PBE+D3(BJ) run on trigonal S1 Se7 Sn1 W3 (space group #156), ε_biax = -1.6% in the (0001) plane finished: V/N = 20 Å^3/atom
DFT-PBEsol run on trigonal Ag1 Br2 Na1 (space group #156) finished: V/N = 24 Å^3/atom
AM05 run on cubic Ag1 Zr3 (space group #221), ε_biax = -0.5% in the (001) plane finished: V/N = 21 Å^3/atom [experiment: unstrained Ag1 Zr3 (P4/mmm): volume 20.78 Å³/atom (diffraction)]
GFN1-xTB (tight binding) run on trigonal As1 Ga4 N3 (space group #156), under uniaxial strain of -3% in the [1-100] direction finished: V/N = 15 Å^3/atom
DFT-PBEsol run on rhombohedral As1 Cd1 Cl1 Co1 (space group #160), 1 GPa finished: V/N = 19 Å^3/atom
DFT-PBEsol run on tetragonal As2 Ga3 Sb1 (space group #119) finished: V/N = 25 Å^3/atom
rev-vdW-DF2 run on orthorhombic Mo3 Te8 W1 (space group #44), ε_biax = -2% in the (010) plane finished: V/N = 25 Å^3/atom
PET-OMAD-S (machine-learned potential) run on zinc selenide (ZnSe) finished: V/N = 22 Å^3/atom [experiment: volume 22.55 Å³/atom (diffraction)]
DFT-PBEsol run on orthorhombic Ga1 Li1 S1 Se1 (space group #24) finished: V/N = 22 Å^3/atom
DFT-PBE run on monoclinic O4 Si1 Sn1 (space group #3), ε_biax = +0.8% in the (100) plane finished: V/N = 15 Å^3/atom
MACE-MPA-0+D3(BJ) (machine-learned potential) run on gallium antimonide (GaSb) finished: V/N = 29 Å^3/atom
DFT-PBE run on A15 niobium-germanium finished: V/N = 17 Å^3/atom [experiment: volume 17.25 Å³/atom (diffraction)]
DFT-PBE run on tetragonal N5 Sc4 Y1 (space group #139) finished: V/N = 12 Å^3/atom
DFT-PBE run on rock-salt yttrium arsenide finished: V/N = 25 Å^3/atom [experiment: volume 24.21 Å³/atom (diffraction)]
DFT-r2SCAN run on orthorhombic bismuth tungstate (Bi2WO6) (space group #64) finished: V/N = 13 Å^3/atom [experiment: Bi2WO6 (Pca21): volume 13.55 Å³/atom (diffraction)]
PET-OMAD-S (machine-learned potential) run on tetragonal Al1 C2 Mg1 Ni6 (space group #123), ε_biax = +1.5% in the (001) plane finished: V/N = 11 Å^3/atom
DFT-PBEsol run on tetragonal F6 Mg1 Pb1 (space group #123), 1.5 GPa finished: V/N = 17 Å^3/atom [experiment: F6 Mg1 Pb1 (R-3) at ambient pressure: volume 13.88 Å³/atom (diffraction)]
PBE+U run on hexagonal Cs1 Ge1 Ni1 O4 (space group #173) finished: V/N = 18 Å^3/atom
vdW-DF-C09 run on 1T-niobium ditelluride (space group #164), ε_biax = -3% in the (0001) plane finished: V/N = 26 Å^3/atom [experiment: unstrained NbTe2 (C2/m): volume 26.20 Å³/atom (diffraction)]
DFT-PBEsol run on rhombohedral As2 Mg1 Sn1 (space group #160), under uniaxial strain of -0.75% in the [11-20] direction finished: V/N = 28 Å^3/atom
DFT-PBEsol run on tetragonal Cl4 Na2 Ni1 (space group #141) finished: V/N = 23 Å^3/atom
bond-order (force field) run on gallium arsenide (GaAs), ε_biax = +2% in the (110) plane finished: V/N = 23 Å^3/atom [experiment: unstrained GaAs (F-43m): volume 22.59 Å³/atom (diffraction)]
optB86b-vdW run on orthorhombic Ag1 Ir1 W2 (space group #25), 6 GPa finished: V/N = 15 Å^3/atom
GFN1-xTB (tight binding) run on monoclinic Ge9 Si7 (space group #6), ε_biax = +1.2% in the (100) plane finished: V/N = 24 Å^3/atom